First-principles data

Calculations on magnesium orthosilicate (space group Fd-3m, cubic) (shear strain of +5.4% between the [001] and [110] directions) with rigid-ion Morse (force field) (remark: without LO-TO splitting) yield a highest optical phonon frequency at Γ of 885 cm⁻¹. When unstrained Mg2SiO4 (spinel, Fd-3m) is measured, the highest zone-centre phonon is 837 cm⁻¹ (powder, micro-Raman).
Calculations on Pb2CGe (space group Pmn21) with PET-OMAD-S (machine-learned potential) (remark: without LO-TO splitting) yield a highest optical phonon frequency at Γ of 469 cm⁻¹.
With DFT-PBE, we obtain for SnO2 (space group P3221) (remark: without LO-TO splitting) a highest optical phonon frequency at Γ of 714 cm⁻¹. In the lab, SnO2 (rutile, P42/mnm) shows a highest zone-centre phonon of 777 cm⁻¹ (single crystal, B2g mode).
With PET-OMAD-S (machine-learned potential), we obtain for BaIn2 (space group P4/nmm, tetragonal) (uniaxial [110] strain of -3%) (remark: without LO-TO splitting) a highest optical phonon frequency at Γ of 131 cm⁻¹.